Computed values

GGA-PBE gives 6H-SiC (biaxially strained by +1% in the (0001) plane) a length of lattice vector a of 3.126 angstrom, a c-axis length of 15.16 angstrom, a crystal density of 3.115 g/cm³, an avg. NN distance rNN of 1.902 angstrom, a smallest first-neighbour distance of silicon of 1.900 angstrom and a first-shell Si bond distance (max.) of 1.911 angstrom. As measured, unstrained SiC (6H, P63mc) has a density of 3210 kg/m³ (300 K). As measured, unstrained SiC (moissanite, P63mc) has a = 3.08, c = 15.07 Å (6 formula units per cell).
SevenNet-l3i5+D3(BJ) (machine-learned potential) gives AlInGa6P2As6 in Cm ([100], [010] shear strain component = +0.75%) an energy difference ΔE with respect to the unstrained lattice of 0.129 meV per atom and a τ of 0.246 GPa.
PBEsol+U gives Ag2ReMoO6 in R-3 an electronic density of states near the Fermi level (within about 0.2 eV) of 0.285 states/eV per atom.
r²SCAN predicts that Ga4NAs2Sb in Pmm2 has an electronic density of states near the Fermi level (within about 0.2 eV) of 0.097 states/eV per atom.
GGA-PBE gives TaRu2Al in P4/mmm (+5.4% shear strain between [100] and [001]) (remark: without LO-TO splitting) a highest phonon wavenumber at q = 0 (without LO–TO splitting) of 359 cm-1.
LDA gives W3MoSe6Te2 in Pmm2 ([010], [001] shear strain component = +3.6%) a CBM effective mass of 0.65 m_0.
PET-OMat-S (machine-learned potential) predicts that CsKAgInCl6 in P4_2/mmc has a formation enthalpy of -1.51 eV per atom.
PBE0@PBE gives NaH2AlCO5 in Imma ([001] axis strained uniaxially by +2%) a calculated direct band gap of 8.131 eV.
PBE+U gives Ba3Mn2O7 in I4/mmm a net magnetic moment μ of 0.60 Bohr magnetons per atom.
PET-OMAD-S+D3(BJ) (machine-learned potential) predicts that AlB3N4 in Pmm2 (under 2 GPa pressure) has a volume per atom of 9.1 A^3/atom.
PET-OMat-S (machine-learned potential) gives a sheet of HfSe2 a wavenumber of the lowest-lying optical phonon at the Brillouin zone centre (negative if imaginary) of 75.53 cm-1.
r²SCAN+rVV10 gives Li2MnCoP2 in P-4m2 an elastic stiffness constant C33 of 123.4 GPa, an elastic stiffness constant C44 of 37.72 GPa, a ν_VRH of 0.239, a longitudinal acoustic velocity (polycrystalline average) of 6.292 km/s, a polycrystalline shear wave velocity of 3.684 km/s and a Debye temperature derived from elastic moduli of 515.3 K.
GGA-PBE gives SnGe3Si8 in P3m1 ([0001] axis strained uniaxially by -2%) a volume per atom of 22.0 A^3/atom.
PBE+D2 predicts that FeCoPdNi in Pmmm has a net magnetic moment μ of 1.40 Bohr magnetons per atom. As measured, FeCoPdNi (alloy, Fm-3m) has a saturation moment per atom of 1.453 μB (50 K, isothermal magnetization).
GGA-PBEsol gives Hf2CuAl in P3m1 a volume per atom of 18.1 A^3/atom.
optB88-vdW gives ordered SnS0.5Se0.5 in R-3m (same cell size and shape as Ge2SSe) (remark: doubtful: the k-points may have missed a band edge, or a crossing of bands) a calculated band gap Eg of 0.33 eV.